L21 NbCo$_{2}$Al, magnetic configuration: parallel | DFT-PBEsol | D(E) averaged from about 0.4 eV below to about 0.4 eV above E$_{F}$: 0.534 states/eV per atom | spin polarisation near the Fermi level: 12.01 % | max. atomic spin moment m$_{s}$: 0.989 μ_B; vs experiment: NbCo2Al (Fm-3m): ordered moment 0.67 μB (for Co)
Au$_{4}$Sn$_{2}$BiSb (P2, no. 3) | DFT-PBEsol | average volume per atom: 23.1 Å3/atom
Sn$_{4}$HgSe$_{2}$Te$_{3}$ (R3m, no. 160) | AM05 | D(E) averaged from about 0.2 eV below to about 0.2 eV above E$_{F}$: 0.091 states/eV per atom
Co3PtSe4S4 (C2/m), on the lattice of Co3NiSe4S4 | PBEsol+DMFT | largest persistent d-electron local moment in the paramagnet: 0.106 μ_B | largest equal-time local magnetic moment of any d shell: 1.340 μ_B | QP mass enhancement: 1.119